| Compound | Space group | Method | Remark | Result | lab value |
|---|---|---|---|---|---|
| face-centered cubic silver(111) contact on hexagonal potassium phosphide (10-10), fit 2 | - | r2SCAN+rVV10 with HSE06 band edges | this method failed a lab check: a barrier's change between two metals on one substrate | electron barrier 0.465 eV; hole barrier 0.408 eV | - |
| trigonal tin disulfide (0001) covered by hexagonal silicon nitride (0001) | - | r2SCAN+rVV10 | - | work of separation 0.376 J/m²; shortest distance across 2.51 Å; interface dipole 0.789 eV | - |
| Ti<sub>4</sub>AlC<sub>3</sub> | P6<sub>3</sub>/mmc | r2SCAN | - | formation energy -0.91 eV/atom | - |
| orthorhombic cadmium diphosphide (100) covered by α-Al(100) | - | r2SCAN+rVV10 | this method failed a lab check: work of separation | work of separation 0.873 J/m² | - |
| Zn<sub>0.625</sub>Mg<sub>0.375</sub>S<sub>0.9375</sub>Te<sub>0.0625</sub>/Al<sub>x</sub>Ga<sub>1−x</sub>As (x = 0.1875) heterojunction, (110) orientation, at the in-plane lattice constant of GaAs | - | HSE06 with spin–orbit coupling | this method failed a lab check: barrier for electrons | electron barrier from the first layer into the second 0.0560 eV | - |
| trigonal silica(01-11) covered by tetragonal pentamolybdenum trisilicide (110) | - | r2SCAN+rVV10 | - | shortest distance across 1.67 Å | - |
| orthorhombic palladium tetrafluoride (010) covered by orthorhombic magnesium tetraboride (001) | - | r2SCAN+rVV10 | - | shortest distance across 1.40 Å | - |
| CaGa<sub>2</sub>Sb<sub>2</sub>O<sub>7</sub> | R32 | r2SCAN | - | density 4.67 g/cm³; energy above competing phases 56 meV/atom; cohesive energy 4.72 eV/atom | - |
| R-3m KNdTe2(10-14) on F-43m NdPdBi(100) | - | r2SCAN+rVV10 | - | work of separation 1.26 J/m²; shortest distance across 2.89 Å; interface dipole -0.594 eV | - |
| cubic zinc sulfide (110) deposited on cubic aluminum antimonide (110) | - | r2SCAN+rVV10 with HSE06 band edges | - | valence offset (film less substrate) -1.50 eV; conduction offset (film less substrate) 0.350 eV | - |
| bilayer with boron nitride on top of MgPSe<sub>3</sub> | - | r2SCAN+rVV10 | - | binding energy 14.4 meV/Å²; spacing 3.56 Å; interface dipole -0.108 eV | - |
| C2/c Nb2O5(001) on P63mc BeO(11-20) | - | r2SCAN+rVV10 with HSE06 band edges | - | valence offset (film less substrate) 0.228 eV; conduction offset (film less substrate) -5.26 eV | - |
| PbSe(100) [Fm-3m] on top of RbLaS2(10-14) [R-3m] | - | r2SCAN+rVV10 | - | work of separation 0.761 J/m²; shortest distance across 2.89 Å; interface dipole 0.946 eV | - |
| Nowotny–Juza lithium zinc nitride (110) deposited on cubic cadmium sulfide (110) | - | r2SCAN+rVV10 with HSE06 band edges | - | valence offset (film less substrate) 0.828 eV; conduction offset (film less substrate) 0.617 eV | - |
| rhombohedral diyttrium carbide (0001) contact on hexagonal BaAgSb(0001) | - | r2SCAN+rVV10 with HSE06 band edges | this method failed a lab check: a barrier's change between two metals on one substrate | electron barrier 0.779 eV; hole barrier -0.424 eV | - |
| tetragonal lanthanum oxychloride (001) covered by α-Ta(110) | - | r2SCAN+rVV10 | - | shortest distance across 2.54 Å; interface dipole 1.23 eV | - |
| Fm-3m Al(111) on R-3 BaSnF6(11-20) | - | r2SCAN+rVV10 | - | shortest distance across 2.15 Å; interface dipole 0.363 eV | - |
| lutetium nickel borocarbide | I4/mmm | r2SCAN | - | volume 10.4 Å³/atom | - |
| EuAu<sub>4</sub>Si<sub>2</sub> | Cmmm | r2SCAN | - | energy given off on taking up solid Mg 1.19 eV per Mg atom; mass that the first step takes up as Mg 1.6 % | - |
| M'-type gadolinium tantalate (001) covered by cubic gallium phosphide (110) | - | r2SCAN+rVV10 | - | work of separation 0.768 J/m²; shortest distance across 1.92 Å; interface dipole 0.757 eV | - |
| hexagonal Ta<sub>2</sub>GaC(0001) covered by hexagonal close-packed osmium(0001) | - | r2SCAN+rVV10 | - | work of separation 6.36 J/m²; shortest distance across 2.59 Å; contact potential 0.434 eV | - |
| monoclinic InGa<sub>3</sub>N<sub>4</sub>(010) [wurtzite (11-20)] deposited on cubic aluminum phosphide (110), fit 2 | - | r2SCAN+rVV10 with HSE06 band edges | - | valence offset (film less substrate) -0.847 eV; conduction offset (film less substrate) -0.924 eV | - |
| ZnC<sub>4</sub>H<sub>2</sub>O<sub>4</sub>·2H<sub>2</sub>O | P2<sub>1</sub>/c | r2SCAN+rVV10 | - | volume 8.7 Å³/atom | volume 9.06 Å³/atom (298 K, diffraction) |
| α-GaGeTe(0001) deposited on rhombohedral La<sub>2</sub>GeI<sub>2</sub>(0001) | - | r2SCAN+rVV10 with HSE06 band edges | - | valence offset (film less substrate) 0.645 eV; conduction offset (film less substrate) 0.813 eV | - |